Task: estimate the r2SCAN+rVV10 result for triclinic C10HgMn2O10 (#2).
Answer: a-axis length 6.093 Å, lattice parameter b 6.116 Å, c-axis length 9.247 Å, D_calc 2.893 g/cm³ and mean NN distance 1.267 Å
When it is measured, a = 6.325 Å (single crystal, single-crystal X-ray diffraction, on the paper's own axes).

Q: What does r2SCAN+D3(BJ) give for rhombohedral S2Se2SnW (#160) (pressurized to 3 GPa)?
A: The a-axis length is 3.416 Å, the c-axis length is 36.03 Å, the D_calc is 7.177 g/cm³ and the mean NN distance is 2.530 Å.

Q: What does r2SCAN give for trigonal Ga2NiRh3 (#164) (-2% uniaxial strain parallel to [1-100])?
A: The a-axis length is 4.154 Å, the c-axis length is 5.187 Å, the D_calc is 10.71 g/cm³, the mean NN distance is 2.523 Å, the shortest bond length from Rh to its first coordination sphere is 2.503 Å and the longest Rh bond length in the first coordination shell is 3.039 Å.

Task: estimate the r2SCAN result for monoclinic Al5Cu4Rh (#12) (+1.5% isotropic strain within the (010) plane).
Answer: a-axis length 12.26 Å, lattice parameter b 3.994 Å, c-axis length 6.895 Å, D_calc 5.754 g/cm³, mean NN distance 2.483 Å and shortest bond length from Cu to its first coordination sphere 2.433 Å

Q: What does HSE06+D3 give for ZrSe3 (P21/m)?
A: The a-axis length is 5.401 Å, the lattice parameter b is 3.748 Å, the c-axis length is 9.634 Å, the D_calc is 5.634 g/cm³, the mean NN distance is 2.528 Å and the interaxial angle β in the conventional cell is 97.28 °.
When it is measured, a = 5.411, b = 3.749, c = 9.44 Å (on the paper's own axes).

Task: estimate the PBEsol result for trigonal Ag3Co5 (#156) (FM).
Answer: a-axis length 2.632 Å, c-axis length 17.27 Å, D_calc 9.911 g/cm³ and mean NN distance 2.517 Å

Task: estimate the r2SCAN result for rhombohedral ordered Sn0.25Ge0.75 (#160).
Answer: a-axis length 4.179 Å, c-axis length 40.97 Å, D_calc 5.411 g/cm³ and mean NN distance 2.521 Å

Q: What does r2SCAN give for orthorhombic B4V3 (#71) (-1.5% uniaxial strain parallel to [001])?
A: The a-axis length is 2.974 Å, the lattice parameter b is 3.041 Å, the c-axis length is 12.97 Å, the D_calc is 5.553 g/cm³, the mean NN distance is 1.940 Å and the shortest bond length from B to its first coordination sphere is 1.705 Å.
Measurements on B4V3 (Immm) find a = 2.986, b = 3.03, c = 13.18 Å (diffraction, on the paper's own axes). Measurements on unstrained B4V3 (Immm) find a density of 5.427 g/cm³ (X-ray density).